Compound; Symmetry; Case; lab value; Theory; Remark; Result
CaCu5-type Ni5Y; -; substitutional strontium on the yttrium site (SrY), substituted fraction x = 1/6; -; DFT (PBEsol); -; substitution energy E_sub 2.02 eV
BrClCuLi(11-20); P3m1; 15.5 Å thick; -; DFT (PBEsol); -; ionization energy 5.05 eV
Bi4S5Sb2Te4; -; 2D sheet; -; rev-vdW-DF2; doubtful: it includes the strain energy of another functional's geometry; mixing enthalpy ΔH_mix with respect to Bi4Sb2Te9 and Bi4Sb2S9 in the same 2D structure 39.11 meV/atom
ordered GaTe0.5Se0.5; R3m; 2D sheet, 1 layer thick; -; DFT (LDA); -; hole conductivity effective mass (directional harmonic mean) 0.182 m_0
AlInO6ScY; R3; substitutional zinc on the aluminum site (ZnAl), substituted fraction x = 1/4; -; r²SCAN+D3(BJ); -; "cell spin magnetic moment 1 μ_B; maximum local spin moment 0.136 μ_B"
B2 RuTi; -; -; band gap = 0 eV (B2, a metal, no gap); r²SCAN+rVV10; -; calculated E_gap 0.00 eV
O2Si; C2; substitutional gallium on the silicon site (GaSi) (site 2 of 3), substituted fraction x = 1/8; -; DFT (PBE); -; "lattice constant a 7.751 Å; b 12.31 Å; length of lattice vector c 5.015 Å; doped-site bond distance d_avg, averaged over the 4 nearest neighbours 1.834 Å; relative variation of the volume per atom 3.228 %"
4H-SZn; -; neutral vacancy on the zinc sublattice (VZn) (site 2 of 2), simulation box of 32 atoms; -; DFT (PBE); -; "average nearest-neighbor outward relaxation at the defect site -0.025 Å; maximum change in position of a host atom 0.070 Å"
ZrGe2SiO8; C2/m; Bi substituting for Zr, 1 in 4; -; MACE-MPA-0+D3(BJ) (machine-learned potential); -; substitution energy E_sub 7.40 eV
CoCu3(11-20); R-3m; 7.5 Å thick; -; MEAM (force field); -; E_surf 1.54 J/m^2
rock-salt SnSe; Fm-3m; -; SnSe (Pnma): formation enthalpy = -21.7 kcal/mol, or -0.471 eV/atom (298 K, hot-zone calorimetry); DFT (r2SCAN); -; E_form -0.41 eV/atom
GaSb; P4/nmm; -; -; DFT (PBEsol); doubtful: it relaxed to a cell whose proportions differ from the given one's by over 8%; DOS within ~0.4 eV of EF 0.326 states/eV per atom
AsPTiW(010); Imm2; 6.6 Å thick; -; DFT (PBEsol); -; "mean NN distance 2.434 Å; separation of the film's two opposite outermost atomic planes 5.437 Å; min. internuclear distance 2.321 Å"
tetragonal scheelite BiO4V; -; substitutional chlorine on the oxygen site (Cl_O), doped with 3.12% chlorine; -; DFT (r2SCAN); -; "lattice constant a 5.182 Å; length of lattice vector c 11.74 Å; mean dopant–nearest-neighbour distance 2.326 Å; relative variation of the volume per atom 3.396 %"
AsGa3N2(100); I-4m2; 5.3 Å thick; -; PBE+D3(BJ); -; DOS within ~0.2 eV of EF 0.147 states/eV per atom
rock-salt PbTe; Fm-3m; substitutional arsenic on the tellurium site (AsTe), substituted fraction x = 1/16; -; HSEsol; doubtful; "cell spin magnetic moment 0.000 μ_B; maximum local spin moment 0.000 μ_B"
CdHgMgTe3; P3m1; substitutional sodium on the magnesium site (NaMg), substituted fraction x = 1/4; -; DFT (r2SCAN); -; "calculated maximum gap around the Fermi energy 0.737 eV; calculated energy gap between occupied and unoccupied states 0.000 eV"
CrH2O2; Cmc21; 2D sheet, 1 layer thick; -; LDA+U; not the ground state; ionization energy 3.52 eV
In2GaAlN4; Pm; -; -; DFT (PBE); doubtful; mean electronic dielectric constant ε∞ 7.830
Cl3K2Na; P-3m1; neutral vacancy on the chlorine sublattice (VCl) (next to 3 K and 3 Na), simulation box of 24 atoms; -; DFT (PBE); -; "average nearest-neighbor outward relaxation at the defect site 0.029 Å; maximum change in position of a host atom 0.061 Å"
BiSbSeTe2; R3m; -; -; PET-MAD-S 1.6+D3(BJ) (machine-learned potential); -; "C44 20.74 GPa; Voigt-Reuss-Hill Poisson ratio ν_VRH 0.250"
Ga3AsSb2; Imm2; (100) surface, 8.4 Å film; -; RPBE; -; ionization energy 4.57 eV
Ag2GaLi; Fm-3m; substitutional palladium on the silver site (PdAg), substituted fraction x = 1/16; -; DFT (PBEsol); -; "lattice constant a 6.237 Å; doped-site bond distance d_avg, averaged over the 8 nearest neighbours 2.649 Å; relative variation of the volume per atom -0.502 %"
HfSTe; P3m1; neutral vacancy on the sulfur sublattice (VS), simulation box of 27 atoms; -; DFT (LDA); doubtful; DOS within ~0.4 eV of EF 0.374 states/eV per atom
AsGa2N; Cm; -; -; DFT (PBE); doubtful: it includes the strain energy of another functional's geometry; E_form -0.18 eV/atom
ferroelectric NNaO2; -; -; a = 3.665, b = 5.358, c = 5.67 Å (diffraction, on the paper's own axes), density = 2.17 g/cm³ (293 K, from specific gravity); DFT (PBEsol); -; "lattice constant a 3.547 Å; b 5.419 Å; length of lattice vector c 5.520 Å; mass density 2.160 g/cm3; mean NN distance 1.566 Å; average nearest-neighbor distance around Na (CN = 7) 2.493 Å"
AsPS4Sb4; Cm; substitutional chlorine on the sulfur site (ClS) (site 4 of 4), substituted fraction x = 1/12; -; DFT (PBEsol); -; "lattice constant a 10.63 Å; b 3.915 Å; length of lattice vector c 11.97 Å; doped-site bond distance d_avg, averaged over the 3 nearest neighbours 2.877 Å; relative variation of the volume per atom 0.001 %"
Cu2N2Sr(110); P2/m; 12.5 Å thick; -; PBE+D4; doubtful: it includes the strain energy of another functional's geometry; E_surf 0.21 J/m^2
W6Mo; R-3; (11-20) surface, 17.9 Å film; -; MS2; -; DOS within ~0.2 eV of EF 0.604 states/eV per atom
ordered Sc0.5In0.5N; P4/mmm; substitutional oxygen on the nitrogen site (ON) (next to 2 In and 4 Sc), substituted fraction x = 1/16; -; DFT (PBEsol); -; "lattice constant a 3.213 Å; length of lattice vector c 4.602 Å; doped-site bond distance d_avg, averaged over the 6 nearest neighbours 2.333 Å; relative variation of the volume per atom 0.088 %"
CGe3Si2; Cm; neutral vacancy on the germanium sublattice (VGe) (site 2 of 6), 36-site supercell, all Δμ = 0 relative to the elemental phases; -; PET-OMat-S (machine-learned potential); -; formation energy E_f 1.08 eV
CoNiPd2Si8; Pmmm; -; -; DFT (r2SCAN); -; "DOS within ~0.4 eV of EF 0.238 states/eV per atom; ΔH_mix relative to CoNi3Si8 (Pmmm) and CoPd3Si8 (Pmmm) 12.15 meV/atom"